HSE predicts that BaSnS<sub>3</sub> (Pnma) has a theoretical energy gap of 1.78 eV.
r²SCAN gives LaYS<sub>3</sub> (P2<sub>1</sub>/m) a theoretical energy gap of 1.11 eV. In experiments on LaYS3 (P21/m), the band gap is 2.0 eV (at an unstated temperature).
r²SCAN gives CuNiPdO<sub>4</sub> (Imma) (face: (1 1 0)) a surface energy of the most stable (110) termination of 0.84 J/m².
r²SCAN gives La5Ir19P12 (P-62m) a bulk elastic modulus of 217 GPa.
LDA gives Sr<sub>3</sub>Ga<sub>2</sub>As<sub>4</sub> (C2/c) a formation enthalpy of -0.91 eV/atom.
RPBE predicts that the (10-10) surface of Sc<sub>3</sub>SiN<sub>2</sub> (P6<sub>3</sub>/mmc) has a RPBE E<sub>ads</sub>(N<sub>2</sub>, molecular) of -0.31 eV.
r²SCAN gives AcAl<sub>12</sub> (I4/mmm) a ΔE_O* (r2SCAN) of -2.032 eV.
RPBE gives the (101) surface of L10 NiPt (remark: on (101), O next to Ni, H to Pt) a RPBE activation energy for H<sub>2</sub>O dissociation from the gas phase of 0.89 eV, an activation barrier E<sub>a</sub> for H<sub>2</sub>O(ads) dissociation calculated with the RPBE functional of 1.00 eV and a H<sub>2</sub>O dissociation TS energy (RPBE) of 0.89 eV.